First-principles data

trigonal ordered Mg$_{0.5}$Zn$_{0.5}$S$_{0.75}$Te$_{0.25}$ (P3m1), at p = 2 GPa; LDA; atomic volume: 22 Å³/atom
monoclinic ordered ScIn$_{0.5}$Al$_{1.5}$As$_3$ (Pm); PBEsol; E$_{form}$: -0.5 eV/atom
tetragonal CdNiSnSe$_4$ (I$\bar{4}$); r2SCAN (remark: not the ground state); E$_{form}$: -0.4 eV/atom
cubic VRh (Pm$\bar{3}$m); MS2; atomic volume: 14 Å³/atom; vs experimental value: VRh (P4/mmm): volume 13.58 Å³/atom (diffraction)